{"formula": "Ruddlesden-Popper Sr2ZrO4", "sg": "I4/mmm", "xc": "GGA-PBEsol", "remark": "doubtful", "CBM effective mass [m₀]": 0.52}
{"formula": "SnS2", "sg": "Pa-3", "xc": "PET-MAD-S 1.6 (machine-learned potential)", "remark": "without LO-TO splitting", "ω_max(Γ) [1/cm]": 319, "experimental value": "SnS2 (P-3m1): highest zone-centre phonon = 339 cm⁻¹ (single crystal, room-temperature far-infrared reflectivity)"}
{"formula": "PbZnSeTe", "sg": "R3m", "xc": "SevenNet-l3i5 (machine-learned potential)", "formation energy from the elements [eV/atom]": -0.37}
{"formula": "Rb3Ag3Bi2", "sg": "P-6m2", "xc": "LAK", "calculated electronic band gap [eV]": 0.00}